When MoN4NbTi2 (space group R3m) is calculated with SevenNet-0 (machine-learned potential), the E_f is -1.18 eV per atom.
When CrPdPtRh (space group P4mm) (+3% equibiaxial strain in (100)) is calculated with vdW-DF-cx, the magnetic moment is 0.00 μB per atom.
We ran r2SCAN on Cs2H6NiPd (space group P-3m1) and found that its θD from elastic constants is 213.4 K.
When HgLa3O (space group Pm-3m) is calculated with PBEsol, the E_f is -1.43 eV per atom.
When Cl (space group I-43m) is calculated with HSE06+D3, the atomic volume is 54.5 Å³ per atom. When Cl (Cmce) is measured, the volume is 27.89 Å³/atom (55 K, diffraction).
We ran MS0 on As2C2F12N2Te4 (space group P21/c) (1 GPa) (remark: doubtful) and found that its hole effective mass (harmonic mean over directions) is 4.083 m_0.
When trirutile NiO6Ta2 is calculated with rSCAN, the calculated energy gap is 2.25 eV.
When MoS6Sr3 (space group C2/m) is calculated with HSE06, the calculated direct gap Eg,dir is 0.711 eV.
We ran PBEsol on TiV2Co (space group Immm) and found that its atomic volume is 12.8 Å³ per atom.
When Sr4PBiS (space group I4mm) is calculated with MACE-MPA-0+D3(BJ) (machine-learned potential), the atomic volume is 34.3 Å³ per atom.
We ran r2SCAN on Pb4SSeTe2 (space group P4/mmm) and found that its atomic volume is 31.7 Å³ per atom.
When ThCr2Si2-type Co2NpSi2 is calculated with PBEsol (remark: not the ground state), the N(E) within ~0.2 eV of EF is 1.715 states/eV per atom, the spin polarization near the Fermi level is 67.96 % and the maximum local spin moment is 3.144 μB.